First-principles data

With mBEEF, we obtain for silver aluminium diselenide (space group Fdd2, orthorhombic) a computed band-gap energy of 1.98 eV. Experimentally, AgAlSe2 (I-42d) has a band gap of 2.55 eV.
With PBEsol, we obtain for Ag4Ga3 (space group I4mm) (remark: doubtful) a density of states within about 0.2 eV of the Fermi energy of 0.384 states/eV per atom.
Calculations on TaMo₂WTe₈ (tantalum molybdenum tungsten telluride) (space group Imm2, orthorhombic) with rVV10 yield a density of states within about 0.4 eV of the Fermi energy of 0.368 states/eV per atom.
Calculations on Br1 F1 Rb1 (space group I4/mmm, tetragonal) with HSE06 yield an atomic volume of 27.6 Å^3/atom.
With optB88-vdW, we obtain for Y₆ScInN₈ (yttrium scandium indium nitride) (space group C2/m, monoclinic) (remark: doubtful: it includes the strain energy of another functional's geometry) a ΔHf of -1.97 eV/atom.
With r2SCAN, we obtain for MoMn₂B₄ (molybdenum manganese boride) (space group Immm, orthorhombic) a length of lattice vector a of 3.007 Å, a cell parameter along the b axis of 3.087 Å, a unit-cell edge length c of 12.90 Å, a mass per unit volume of 6.908 g/cm^3 and a ⟨dNN⟩ of 1.968 Å.
Calculations on MnPt₅Sb (manganese platinum antimonide) (space group P4/mmm, tetragonal) with r2SCAN yield a density of states within about 0.2 eV of the Fermi energy of 0.438 states/eV per atom, a spin polarization ratio near the Fermi energy of 19.21 %, a Voigt–Reuss–Hill shear modulus of 73.02 GPa, a polycrystalline Young's modulus (Hill) of 194.9 GPa, a C11 of 268.8 GPa and a C12 of 161.3 GPa.
With PBEsol, we obtain for Ca₃SnF₂ (calcium tin fluoride) (space group Cmcm, orthorhombic) an atomic volume of 22.4 Å^3/atom.
Calculations on Hg3 S2 Te3 Zn2 (space group Imm2, orthorhombic) (at p = 6 GPa) with PBEsol yield an atomic volume of 21.2 Å^3/atom.
With r2SCAN, we obtain for La4BiSbSe2 (space group P2/m) (remark: without LO-TO splitting) a highest optical phonon frequency at Γ of 153 cm-1.
With HSE06+D3(BJ), we obtain for Se1 Te2 (space group P3̄m1, trigonal) (remark: doubtful) a density of states within about 0.2 eV of the Fermi energy of 0.174 states/eV per atom.
Calculations on Ba2NbMoO6 (space group Fm-3m) (at 5 GPa) with LDA (remark: not the ground state) yield a density of states within about 0.2 eV of the Fermi energy of 0.351 states/eV per atom and a maximum local spin moment of 0.000 μB.
With mBEEF, we obtain for intermetallic PtCuGaCd (space group F4̄3m, cubic) an atomic volume of 15.2 Å^3/atom.
With PBEsol, we obtain for V₅OsSi₂ (vanadium osmium silicide) (space group P4̄m2, tetragonal) a lowest ω_opt(Γ) (< 0 if imaginary) of 173.6 cm-1.
With PBEsol, we obtain for TlRhSe₂ (thallium rhodium selenide) (space group R3̄m, rhombohedral) (in the KRhSe₂ lattice) a Debye characteristic temperature from elastic data of 185.0 K.
With PBEsol, we obtain for ZrPtSi₃ (zirconium platinum silicide) (space group P2/m, monoclinic) a ΔHf of -0.70 eV/atom.